Simulation summary

formula  symmetry  case  measured  functional  remark  result
ordered AlSe₀.₅S₀.₅  P3m1  -  -  HSE06@PBE  -  calculated min. direct gap 3.147 eV
cubic perovskite PbSnO₃  Pm3̄m  relaxed from Pmmm  -  HSE  doubtful: it includes the strain energy of another functional's geometry  ΔE (vs. Pm3̄m phase) -0.03 meV per atom
B2 YIr  Pm-3m  -  volume = 19.65 Å³/atom (diffraction)  BLYP  -  volume per atom 21.0 Å^3/atom
Cs₂KAsI₆  Fm3̄m  -  -  GGA-PBEsol  -  conduction-band effective mass 0.35 mₑ
PbTiO₃  Amm2  -  PbTiO3 (macedonite, P4mm): formation enthalpy = -1198.7 kJ/mol, or -2.4847 eV/atom (298.15 K)  GGA-PBEsol  -  ΔHf -2.41 eV atom⁻¹
ordered Hf₀.₅Zr₀.₅GeO₄  I4̄  (001) biaxial strain, ε = -1%  -  r²SCAN  -  calculated band gap 4.79 eV
Li₂TaAsO₆  R3  (0001) biaxial strain, ε = -1.2%  -  GGA-PBE  -  ε⊥ (normal to the (0001) plane) 0.769 %
Ca₂TiVO₆  P4/mmm  at 4.5 GPa  -  HSE  doubtful  largest local magnetic moment (spin contribution) 0.768 Bohr magnetons